Calculated properties

Crystal & Space group & Case & Functional & Remark & Result & measured \\
\hline
Co3O4 & Fd-3m & - & RPBE & - & cell length a 8.184 angstrom & a = 8.11 Å (spinel) \\
aragonite CaCO3 & Pnma & - & BLYP & - & formation energy from the elements -2.3 eV/atom & formation enthalpy -1207 kJ/mol (orthorhombic) \\
Rb3Ta2AsS11 & Cc & - & HSE06+D3 & - & computed bandgap energy 2.8 eV & optical gap 2.21 eV (powder, electronic absorption spectroscopy) \\
PbSiO3 & P2/c & - & B3LYP & - & average volume per atom 16 Å³/atom & volume 14.79 Å³/atom (diffraction) \\
zinc-blende InSb & F-43m & - & BLYP & - & v_L 3.26 km/s; transverse sound velocity 1.90 km/s; Debye temp. 183 K & longitudinal speed of sound 3.4 km/s, transverse speed of sound 1.91 km/s (293 K), Debye temperature 200 K (zincblende, 0 K) \\
rock-salt BaSe & - & - & PET-MAD, Reuss's bound at 300 K, on a structure that the potential relaxed and DFT didn't & - & bulk modulus 38 GPa & bulk modulus 39.6 GPa (298 K, isothermal) \\
HoVO4 & I41/amd & - & B3LYP & - & bulk modulus 136 GPa & bulk modulus 143 GPa (powder, high-pressure X-ray diffraction in argon) \\
FeBr2 & P-3m1 & - & MACE-MPA-0 (a learned potential that was trained on PBE), at its own relaxed structure and not DFT's & - & average volume per atom 27 Å³/atom & volume 25.63 Å³/atom (293 K, diffraction) \\
NaH & Fm-3m & - & HSE06+D3 & - & average volume per atom 13 Å³/atom & volume 14.53 Å³/atom (diffraction) \\
CsVO3 & Pbcm & - & PBE0 & it relaxed far from the starting structure & computed lowest direct bandgap 5.55 eV & - \\
Be2SiO4 & R-3 & - & r2SCANh & of the electrons alone, at long wavelengths & RI 1.64; birefringence Δn 0.0146 & refractive index 1.65 (phenakite, at 589 nm), size of the birefringence 0.016 (phenakite, single crystal, at 589 nm) \\
FeSi2 & Cmce & - & r2SCAN0 & - & formation energy from the elements 0.0 eV/atom & formation enthalpy -18.6 kcal/mol (298 K) \\
monoclinic Ga2O3 & - & - & BEEF-vdW & - & cell length a 12.509 angstrom; lattice parameter b 3.097 angstrom; lattice constant c 5.897 angstrom; beta 103.67 degrees & a = 4.982, c = 13.433 Å (298 K, on the paper's own axes) \\
Bi12SiO20 & I23 & - & r2SCAN0 & - & bulk modulus 66 GPa & bulk modulus 63 GPa (powder, synchrotron X-ray diffraction under pressure) \\
LaPt & Cmcm & - & PET-OMat (a learned potential that was trained on PBE), at its own relaxed structure and not DFT's & - & formation energy from the elements -1.2 eV/atom & formation enthalpy -199 kJ/mol, or -1.03 eV/atom (298 K, high temperature calorimetry) \\
Na3AlF6 & P21/c & - & r2SCAN & - & average volume per atom 11 Å³/atom & volume 11.75 Å³/atom (diffraction) \\
alpha-Bi2Mo3O12 & - & at the r2SCAN geometry & PBE0 & - & computed lowest direct bandgap 4.43 eV & band gap 2.88 eV \\
half-Heusler HfPdSn & - & - & revPBE+D3 & - & cell length a 6.280 angstrom & a = 6.299 Å (diffraction) \\
Mo2BC & Cmcm & - & HSE06+D3 & - & Debye temp. 782 K & Debye temperature 529 K (orthorhombic, polycrystal, calorimetric, computed per mole of Mo atoms, not per all atoms) \\
pyrite-type MnS2 & - & - & RPBE & - & C33 90.1 GPa; C44 32.6 GPa; C66 32.6 GPa & - \\
AlBr3 & P21/c & - & rVV10 & - & cell length a 7.490 angstrom; lattice parameter b 6.865 angstrom; lattice constant c 10.037 angstrom; beta 96.65 degrees & - \\
double perovskite Ba2MgWO6 & Fm-3m & at the r2SCAN geometry & G₀W₀@r2SCAN & - & computed bandgap energy 4.9 eV & - \\
K3Ta2AsSe11 & Cc & - & optB86b-vdW & - & average volume per atom 27 Å³/atom & volume 27.78 Å³/atom (diffraction) \\
SnP2S6 & R3 & cell and ions relaxed in r2SCAN+rVV10 & G0W0 and the Bethe-Salpeter equation, for the lowest exciton, which may be dark or indirect & estimated for the indirect exciton, with the direct one at 2.38 eV & computed optical band gap 2.15 eV & band gap 2.3 eV (layered rhombohedral R3, single crystal, UV-Vis-NIR transmission) \\